Computed values

Within GGA-PBEsol, CsRbAg6Te3S in No. 8 is found to have a volume of 34 Å³/atom.
orthorhombic LaInO3 in No. 62 was studied in SevenNet-0 (machine-learned potential), where its volume equals 14 Å³/atom. When LaInO3 (Pnma) is measured, the volume is 13.97 Å³/atom (295 K, diffraction).